compound	space group	case	method	remark	result	lab value
ordered Cd₀.₅Zn₀.₅Se	R3m	ε_biax = +1% in the (0001) plane	PBEsol	-	calculated smallest direct gap 0.617 eV	unstrained Cd0.5Zn0.5Se (alloy, F-43m): band gap 2.1 eV (experimental value quoted from Adachi's 2009 compilation)
NiPtGeSi	Pmm2	under an applied pressure of 7.5 GPa	PBEsol	-	min. optical phonon freq. at Γ (imag. as negative) 138.8 1/cm	-
Li₂RbF₃	Immm	-	HSE06	-	bulk modulus 48 GPa	-
Mg₄ZnSe₂Te₃	I-4m2	-	r2SCAN+rVV10+SOC	-	heat of formation -1.07 eV/atom	-
CuPdSc₂	P4/mmm	-	AM05	-	average DOS within approximately ±0.2 eV of the Fermi level 0.719 states/eV per atom; ⟨vF⟩ 4.829 10⁵ m/s	-
RhCoSi₄	I422	-	HSE06	-	V/N 12.8 Å³ per atom	-
ZrSi2	Cmcm	-	OFR2	-	average DOS within approximately ±0.2 eV of the Fermi level 0.244 states/eV per atom	-
HfSr₄Ge₃O₁₂	P-1	cell parameters taken from Ca₄HfGe₃O₁₂	WC	-	calculated smallest direct gap 2.771 eV	-
NiRu	Pmmn	-	MACE-MPA-0 (machine-learned potential)	-	V/N 12.6 Å³ per atom	-
Ga₇NP₆	R3m	-	HSE06	-	conduction-band effective mass 0.15 mₑ	-
AgCdPt₃	P2/m	-	optB88-vdW	-	V/N 16.7 Å³ per atom	-
B3 beryllium monosulfide	-	ε_biax = +3% in the (001) plane, all other strains zero	r2SCAN	-	average nearest-neighbor distance 2.152 angstrom; distance from beryllium to the closest atom in its first coordination shell 2.152 angstrom; longest center-to-vertex distance in the Be coordination polyhedron 2.152 angstrom	-
Ga₂InPAs₂	Cm	-	PET-OMAD-S (machine-learned potential)	-	Debye temperature (elastic) 294.6 K	-
Sc₂Se₃ (scandium sesquiselenide)	Immm	-	r2SCAN	without LO-TO splitting	ω_max(Γ) 279 1/cm	-
Al₉Nb₂Ti	Fmmm	-	PBEsol	without LO-TO splitting	ω_max(Γ) 381 1/cm	-
RhAlF₆	R-3	-	r2SCAN+SOC	-	heat of formation -2.80 eV/atom	-
InAgMgTe₃	Cm	-	HSE06	-	calculated smallest direct gap 1.220 eV	-
ScInN2	P-3m1	-	PBEsol0	-	calculated energy band gap 2.37 eV	-
ordered GeSe₀.₂₅Te₀.₇₅	Cmmm	-	r2SCAN50	-	V/N 25.2 Å³ per atom	-
Ge₂MgS₂Te	P3m1	-	HSEsol+SOC	-	calculated smallest direct gap 0.774 eV	-
tetradymite-type Bi2Te2Se	R-3m	+1.5% uniaxial strain along [1-100]	evGW@r2SCAN	-	calculated smallest direct gap 0.613 eV	unstrained Bi2Te2Se (tetradymite, rhombohedral, R-3m): band gap 0.26 eV (powder, 300 K, diffuse reflectance FT-IR)
Rh₄Ti	I4/mmm	cell parameters taken from CrRh₄	r2SCAN	without LO-TO splitting	ω_max(Γ) 265 1/cm	-
Hf₂Se (dihafnium selenide)	P6₃/mmc	-	MS-PBEl	-	average DOS within approximately ±0.2 eV of the Fermi level 0.367 states/eV per atom	-
BaAuZn2Si	I4mm	-	LDA	without LO-TO splitting	ω_max(Γ) 280 1/cm	-
Sn₃V	I4/mmm	-	HSE06	-	average DOS within approximately ±0.2 eV of the Fermi level 0.386 states/eV per atom; spin polarisation in the vicinity of the Fermi level -5.83 %	-
ordered Cd₀.₅Mg₀.₅S	Pmn2₁	[001] axis strained uniaxially by +1.2%	r2SCAN	-	cell parameter a 4.060 angstrom; b 8.114 angstrom; lattice constant c 5.834 angstrom; mass density 3.471 g cm⁻³; average nearest-neighbor distance 2.473 angstrom; distance from sulfur to the closest atom in its first coordination shell 2.447 angstrom	-
SnInAg	Ima2	-	PET-OMAD-S (machine-learned potential)	-	G_Hill 19.52 GPa; E_VRH 53.15 GPa; Hill-averaged Poisson ratio 0.362; longitudinal acoustic velocity (polycrystalline average) 3.249 km/s; polycrystalline shear wave velocity 1.512 km/s; Debye temperature (elastic) 180.6 K	-
In₄N₃As	Pmm2	-	HSEsol	without LO-TO splitting	ω_max(Γ) 559 1/cm	-
Na2Ag3F4Br	Cm	-	PET-MAD-S 1.6 (machine-learned potential)	-	highest Gamma-point phonon wavenumber of the calculated cell 361.3 1/cm	-
Nb₄TiTaSi₄	P4/m	ε_biax = +1% in the (001) plane	SOGGA	-	average DOS within approximately ±0.2 eV of the Fermi level 0.568 states/eV per atom; energy relative to the unstrained structure 3.317 meV/atom; average in-plane stress (tensile positive) 3.742 GPa	-
Al₂InPAs₂	I-4m2	-	PET-MAD-S 1.6 (machine-learned potential)	-	min. optical phonon freq. at Γ (imag. as negative) 71.09 1/cm	-
Ba2ZrPdO6	Fm-3m	-	PBEsol	-	heat of formation -2.52 eV/atom	-